Formula & Space group & System & Functional & Remark & Cell volume per atom [Å³ per atom] & experiment \\
\hline
AlZnAg$_{2}$Te$_{4}$ & C2 & - & PET-OMat-S (machine-learned potential) & - & 31.0 & - \\
AlGa3Sn4S4 & Pm & - & rVV10 & doubtful: the cell's symmetry or starting geometry may have kept it from a lower structure & 25.7 & - \\
CuNiAl12 & R-3 & -1% uniaxial strain along [11-20] & PET-MAD-S 1.6 (machine-learned potential) & - & 14.8 & - \\
Sc$_{2}$ZnCoGa$_{4}$ & Amm2 & - & MACE-MPA-0 (machine-learned potential) & - & 16.1 & - \\
Tl$_{3}$Bi & P6$_{3}$/mmc & - & PET-MAD-S 1.6 (machine-learned potential) & - & 34.7 & - \\
Y$_{3}$Ni$_{2}$ZnAl$_{3}$ & P$\bar{6}$2m & - & DFT-r2SCAN & - & 18.7 & - \\
CoRu$_{5}$Sn$_{6}$ & C2/m & - & SevenNet-l3i5 (machine-learned potential) & - & 19.4 & - \\
MnCo$_{4}$Pd & P2/m & - & DFT-r2SCAN & - & 12.2 & - \\
TiRhPtCu & Pmmm & at a pressure of 1.5 GPa & SG4 & - & 13.5 & - \\
WMo3SSe7 & P3m1 & - & GFN1-xTB (tight binding) & doubtful: it relaxed to a cell whose proportions differ from the given one's by over 8% & 19.4 & - \\
TaNb$_{2}$W$_{4}$Mo & R$\bar{3}$m & - & DFT-r2SCAN & - & 16.5 & - \\
Fe$_{3}$Ni & P2/m & uniaxially strained by +1% along [100] & SevenNet-l3i5 (machine-learned potential) & - & 11.6 & - \\
AlGa3O6 & R3 & +3% biaxial strain in the (0001) plane & DFT-PBEsol & - & 9.8 & - \\
ordered Ta$_{1.5}$Nb$_{1.5}$W & Imm2 & - & PET-OMat-S (machine-learned potential) & - & 17.7 & - \\
Y$_{2}$Mn$_{3}$CoGe$_{4}$ & P$\bar{4}$m2 & - & PET-OMat-S (machine-learned potential) & - & 16.7 & - \\
Ge & C2/m & - & PET-OMat-S (machine-learned potential) & - & 25.7 & Ge (Fd-3m): volume 22.64 Å³/atom (298 K, diffraction) \\
CaCu$_{2}$Te$_{2}$ & P$\bar{3}$m1 & - & SevenNet-0 (machine-learned potential) & - & 24.5 & - \\
Ba3Mg2Cu2As4 & P-3m1 & -1% uniaxial strain along [11-20] & PET-OMAD-S (machine-learned potential) & - & 25.1 & - \\
Y$_{4}$Zn$_{3}$Ga & R$\bar{3}$m & at a pressure of 2 GPa & DFT-r2SCAN & - & 22.0 & - \\
NbMoAl$_{6}$ & Cmmm & - & DFT-r2SCAN & - & 15.3 & - \\
CrPt$_{3}$ & I4/mmm & ferromagnetic (110) planes stacked antiferromagnetically & DFT-PBEsol & - & 14.4 & CrPt3 (Pm-3m): volume 14.52 Å³/atom (diffraction) \\
ordered Ta$_{0.25}$Nb$_{1.75}$N & P3m1 & - & DFT-r2SCAN & - & 13.7 & - \\
wurtzite CdSe & P63mc & +1.2% uniaxial strain along [1-100] & DFT-r2SCAN & - & 29.0 & unstrained CdSe (P63mc): volume 28.05 Å³/atom (diffraction) \\
Zn$_{3}$Ga$_{2}$Se$_{6}$ & R3 & -1% biaxial strain parallel to (10$\bar{1}$0) & DFT-PBEsol & - & 23.1 & - \\